Calculated properties

Crystal & Space group & System & Theory & Remark & Maximum zone-center phonon frequency (no LO-TO splitting) [cm-1] & experiment \\
\hline
Ga$_3$P$_2$Sb & Cm & - & PBEsol & without LO-TO splitting & 361 & Ga3P2Sb (alloy, F-43m): highest zone-centre phonon 335 cm⁻¹ (film, Raman scattering) \\
Hg$_3$Zn$_2$Se$_5$ & R3m & - & r2SCAN & without LO-TO splitting & 222 & - \\
Mg$_4$Cl$_3$FAt$_4$ & I$\bar{4}$2m & - & HSE06+D3 & without LO-TO splitting & 326 & - \\
AlBP$_2$ & Pmn2$_1$ & uniaxial strain ε = +2.25% along [100] & r2SCAN & without LO-TO splitting & 683 & - \\
HfZr$_2$Ru$_3$ & P4/mmm & - & r2SCAN & without LO-TO splitting & 266 & - \\
IrSbTe & P2$_1$3 & - & r2SCAN & without LO-TO splitting & 207 & - \\
LaZn$_2$Ge$_2$ & P$\bar{3}$m1 & - & HSE06 & without LO-TO splitting & 198 & - \\
Hf$_2$Ti$_2$C & P$\bar{3}$m1 & at the lattice parameters of Hf$_2$Ti$_2$O & PBEsol & without LO-TO splitting & 613 & - \\
Ti$_2$CuGe & P4/mmm & -0.5% isotropic strain within the (001) plane & HSE06 & without LO-TO splitting & 337 & - \\
SrLaAg$_2$Pb$_2$ & P$\bar{3}$m1 & - & PET-MAD-S 1.6 (machine-learned potential) & without LO-TO splitting & 133 & - \\
Fe$_4$HfSi$_3$ & P4/mmm & -3% (001) biaxial strain, out-of-plane dimension fixed & HSE06 & without LO-TO splitting & 496 & - \\
half-Heusler TaIrGe & - & - & PET-MAD-S 1.6 (machine-learned potential) & without LO-TO splitting & 212 & - \\
Zr$_4$S$_2$Se$_5$Te & P3m1 & - & r2SCAN+D3(BJ) & without LO-TO splitting & 312 & - \\
SrAl2C2 & P-3m1 & - & PBEsol & without LO-TO splitting & 558 & - \\
Cs$_2$CuCl & Cmcm & at the lattice parameters of Cs$_2$AgCl & r2SCAN & without LO-TO splitting & 133 & - \\
ZrAuIn$_2$ & P4/mmm & - & rev-vdW-DF2 & without LO-TO splitting & 195 & - \\
NbIrZn & P$\bar{6}$m2 & - & PET-MAD-S 1.6 (machine-learned potential) & without LO-TO splitting & 244 & - \\
ZrCo$_2$P$_2$ & P$\bar{3}$m1 & uniaxial strain ε = +3% along [11$\bar{2}$0] & MACE-MPA-0 (machine-learned potential) & without LO-TO splitting & 372 & - \\
Cd$_5$OS$_4$ & I$\bar{4}$m2 & - & SevenNet-l3i5 (machine-learned potential) & without LO-TO splitting & 328 & - \\
PbHgZn2S4 & R3m & - & LDA & without LO-TO splitting & 334 & - \\
Ge2STe3 & Cm & - & r2SCAN+D3(BJ) & without LO-TO splitting & 383 & - \\
Cd$_2$ZnSSe$_2$ & Imm2 & - & MACE-MPA-0 (machine-learned potential) & without LO-TO splitting & 249 & - \\
C40 CrSi2 & P6222 & +4.5% uniaxial strain along [11-20], other dimensions held & PBEsol & without LO-TO splitting & 469 & CrSi2 (P6222): highest zone-centre phonon 456 cm⁻¹ (the highest Raman-active mode, at 295 K, by Raman spectroscopy, on a single crystal) \\
molybdenum diphosphide (MoP$_2$) & Cmc2$_1$ & -1% isotropic strain within the (100) plane & r2SCAN & without LO-TO splitting & 550 & - \\
LuScSi & I4/mmm & - & MACE-MPA-0 (machine-learned potential) & without LO-TO splitting & 264 & - \\
BaCaAg4Si4 & Cmmm & - & r2SCAN & without LO-TO splitting & 411 & - \\
RaCd$_2$Sb$_2$ & P$\bar{3}$m1 & at 2 GPa & PET-MAD-S 1.6 (machine-learned potential) & without LO-TO splitting & 156 & - \\
CaMgPH & R$\bar{3}$m & +2% isotropic strain within the (11$\bar{2}$0) plane & PBEsol & without LO-TO splitting & 1108 & - \\
C$_2$F$_6$O$_3$ & P$\bar{1}$ & at 3 GPa & PET-OMat-S+D3(BJ) (machine-learned potential) & without LO-TO splitting & 1242 & - \\
K₂AgIrCl₆ & P-3m1 & uniaxially strained by +1% along [1-100] & MACE-MPA-0 (machine-learned potential) & without LO-TO splitting & 299 & - \\
ZrWS$_4$ & P2/m & - & HSE06+D3(BJ) & without LO-TO splitting & 399 & - \\
Zr$_2$TiN & Immm & - & PBEsol & without LO-TO splitting & 643 & - \\